DFT results

With GLLB-SC, we obtain for SrPbZrTiO6 (space group P4mm, No. 99) (under uniaxial strain of +1.5% in the [001] direction) a calculated band gap of 3.6 eV. Calculations on KLiTa2O6 (space group Pmm2, No. 25) (under uniaxial strain of -0.8% in the [010] direction) with LAK yield a calculated smallest direct gap of 3.021 eV. Calculations on Bi2Sb2Se3STe2 (space group Pm, No. 6) with PBE+D3(BJ) yield a volume of 29 Å³/atom. Calculations on LiFeCO4 (space group Pnma, No. 62) with PBE+U yield a volume of 10 Å³/atom. With DFT (PBE), we obtain for In3AlB2P6 (space group Cm, No. 8) a density of 4.004 g/cm³, a mean distance to the nearest neighbour of 2.193 Å, a lattice constant a of 6.590 Å, a lattice constant b of 11.42 Å, a lattice constant c of 6.743 Å and a β of the conventional cell of 108.9 °. With PBE+U, we obtain for Eu2Ir3Zn10 (space group P4/mbm, No. 127) a volume of 18 Å³/atom. With DFT (PBEsol), we obtain for ZrTa2 (space group I4/mmm, No. 139) (under uniaxial strain of -3% in the [001] direction) a calculated band gap of 0.0 eV. With DFT (PBEsol), we obtain for LaCrGe3 (space group P6_3/mmc, No. 194) (biaxially strained by +1.5% in the (10-10) plane) a volume of 19 Å³/atom. In the lab, unstrained LaCrGe3 (P63/mmc) shows a volume of 19.20 Å³/atom (295 K, diffraction). Calculations on Ti3SiO8 (space group C2/m, No. 12) with DFT (r2SCAN) yield a density of 4.253 g/cm³, a mean distance to the nearest neighbour of 1.851 Å, a lattice constant a of 8.941 Å, a lattice constant b of 5.804 Å, a lattice constant c of 4.510 Å and a β of the conventional cell of 90.13 °. Calculations on HfSn2N4 (space group Pm, No. 6) (constrained to the GeSn2N4 lattice) with hybrid DFT (HSE06) yield a calculated smallest direct gap of 2.234 eV. Calculations on ScCl3 (space group R-3, No. 148) (biaxially strained by +4.5% in the (0001) plane) with GW (G0W0@PBE) yield a calculated band gap of 6.5 eV. Calculations on La3AgSiS7 (space group P6_3, No. 173) (under uniaxial strain of -1.5% in the [0001] direction) with hybrid DFT (HSE06) yield a calculated smallest direct gap of 2.950 eV.